| Formula | Symmetry | Case | Theory | Remark | Result | measured |
|---|---|---|---|---|---|---|
| orthorhombic Al2InN3 | Cmc21, orthorhombic | ε_biax = +3% in the (001) plane, all other strains zero | PBE+D4 | - | calculated bandgap 1.74 eV | - |
| tetragonal Hg2PbP2 | P-4m2, tetragonal | 3 GPa | PBE+D3(BJ) | - | near-Fermi-level density of states (DOS, window half-width ≈ 0.2 eV) 0.455 states/eV per atom | - |
| tetragonal TaCo2Al | P4/mmm, tetragonal | - | DFT-PBEsol | - | theoretical density 10.85 g/cm³; ⟨dNN⟩ 2.500 Å; a-axis lattice constant 2.777 Å; lattice parameter c 6.467 Å; ⟨d⟩ from the Ta site to its 12 NNs 2.685 Å | - |
| tetragonal AlIn2GaAs4 | P-42m, tetragonal | [001] axis strained uniaxially by +1.6% | SevenNet-l3i5 (machine-learned potential) | - | strain energy Es 1.141 meV/atom; uniaxial stress σ (positive in tension) 0.879 GPa | - |
| orthorhombic LaSO | Cmce, orthorhombic | [100] axis strained uniaxially by -1.5% | MACE-MPA-0 (machine-learned potential) | without LO-TO splitting | maximum zone-center phonon frequency (no LO-TO splitting) 469 cm^-1 | unstrained LaSO (Cmce): highest zone-centre phonon 498 cm⁻¹ (powder, Raman) |
| IrNi3Si8 | R-3m | - | PET-MAD-S 1.6 (machine-learned potential) | - | cell volume per atom 13.5 Å^3/atom | - |
| orthorhombic Cd2SnGeAs4 | Fmm2, orthorhombic | - | DFT-r2SCAN | - | cell volume per atom 26.8 Å^3/atom | - |
| monoclinic BaNCOCl | P21/m, monoclinic | - | SevenNet-l3i5 (machine-learned potential) | - | enthalpy of formation -1.62 eV per atom | - |
| LiBiSe2 | P4mm | - | DFT-PBE | - | softest optical mode frequency at q = 0 (negative if unstable) 48.40 cm^-1 | - |
| rhombohedral Li2Ca4HgCd | R-3m, rhombohedral | - | DFT-r2SCAN | - | near-Fermi-level density of states (DOS, window half-width ≈ 0.2 eV) 0.859 states/eV per atom | - |
| tetragonal TiF4 | I4/mmm, tetragonal | - | PBE+D3(BJ) | doubtful | softest optical mode frequency at q = 0 (negative if unstable) -122.2 cm^-1 | - |
| CdHgS2 | Cm | - | HSE06@PBE | - | calculated bandgap 1.17 eV | - |